DFT results

formula & symmetry & case & functional & remark & cell volume per atom [Å³ per atom] & observed \\
\hline
AuSn$_2$In$_2$ & C222 & - & r2SCAN & - & 25.1 & - \\
VWN$_2$ & Amm2 & - & PET-MAD-S 1.6 (machine-learned potential) & - & 9.4 & - \\
Sr$_2$RuNbO$_6$ & I4/m & biaxially strained by +1.5% in the (001) plane & PBEsol & - & 12.6 & - \\
CuAu-ordered GaAlAs$_2$ & - & uniaxial [001] strain of +2% & PBE+D3(BJ) & - & 23.1 & - \\
Zn$_5$Se$_3$Te$_2$ & Imm2 & uniaxial [001] strain of +1% & Stillinger-Weber (force field) & - & 25.1 & - \\
K$_2$NaGaP$_2$ & Ibam & uniaxial [010] strain of -1.5% & PBE & - & 25.9 & unstrained K2NaGaP2 (Ibam): volume = 25.56 Å³/atom (diffraction) \\
cubic perovskite RbZnF3 & Pm-3m & +1% biaxial strain in the (111) plane & SevenNet-l3i5 (machine-learned potential) & - & 14.8 & unstrained RbZnF3 (P63/mmc): volume = 14.50 Å³/atom (diffraction) \\
IrCo & R$\bar{3}$m & biaxially strained by -0.75% in the (0001) plane & SevenNet-l3i5 (machine-learned potential) & not the ground state & 12.6 & - \\
CaGa$_2$S$_4$ (calcium thiogallate) & Cccm & uniaxial [100] strain of +0.75% & PBEsol & - & 21.4 & unstrained CaGa2S4 (P21/c): volume = 22.55 Å³/atom (270 K, diffraction) \\
ScNiSi$_3$ & Cmmm & - & PBE & - & 15.3 & - \\
Pd3Bi2AlI2 & I-4m2 & at 3 GPa & PBE+D3(BJ) & - & 23.2 & - \\
CoP (cobalt monophosphide) & P6$_3$/mmc & - & r2SCAN & - & 11.7 & CoP (Pnma): volume = 11.66 Å³/atom (diffraction) \\
CaTaO$_3$ & Pm$\bar{3}$m & - & PBE & - & 13.0 & - \\
CaZnO$_2$ & P$\bar{4}$m2 & - & PBEsol & - & 12.9 & - \\
Sn$_2$GeSi & P$\bar{4}$m2 & biaxially strained by -1.5% in the (001) plane & PBE+D3 & - & 28.3 & - \\
ZrMoCSi & R3m & - & PET-MAD-S 1.6 (machine-learned potential) & - & 14.5 & - \\
MoN (molybdenum mononitride) & P6$_3$mc & B4-type starting model & PET-OMAD-S (machine-learned potential) & - & 11.5 & - \\
In$_6$As$_5$Sb & P3m1 & - & GFN1-xTB (tight binding) & - & 29.2 & - \\
GdNi2Si2 & I4/mmm & - & PBEsol & - & 14.7 & - \\
α-titanium & P6$_3$/mmc & - & r2SCAN & - & 17.3 & volume = 17.66 Å³/atom (diffraction) \\
Bi$_4$Sb$_2$Te$_9$ & C2/m & uniaxial [010] strain of -4.5% & SevenNet-0+D3(BJ) (machine-learned potential) & - & 32.4 & - \\
LiCoSi$_2$O$_6$ & Cc & - & PBE+U & - & 13.2 & - \\
alpha-gallium nitride & - & biaxially strained by -1.5% in the (0001) plane & PET-OMat-S (machine-learned potential) & - & 11.5 & unstrained GaN (P63mc): volume = 11.52 Å³/atom (diffraction) \\
Fe$_6$CuNi & P4/mmm & - & PBE & - & 11.7 & - \\
defect chalcopyrite zinc gallium selenide & I$\bar{4}$ & - & optB88-vdW & - & 25.3 & - \\
LiIrGa2 & Fm-3m & - & PBEsol & - & 13.7 & volume = 13.53 Å³/atom (diffraction) \\
CsCl-type LuAu & - & biaxially strained by +2% in the (001) plane & LAK & - & 22.6 & unstrained LuAu (Pm-3m): volume = 21.35 Å³/atom (diffraction) \\
rock-salt MgSe & Fm-3m & - & PBEsol & - & 20.2 & - \\
Hf3ZrO8 & P-42m & - & PET-MAD-S 1.6 (machine-learned potential) & - & 11.2 & - \\
MgCuO2 & Pmn21 & - & PET-OMat-S (machine-learned potential) & - & 12.0 & - \\
SiO2 & I41/amd & - & non-SCC DFTB (tight binding) & - & 8.2 & SiO2 (P3121): volume = 12.58 Å³/atom (diffraction) \\
gamma-copper(I) iodide & F$\bar{4}$3m & - & PBEsol & - & 26.2 & volume = 29.08 Å³/atom (diffraction) \\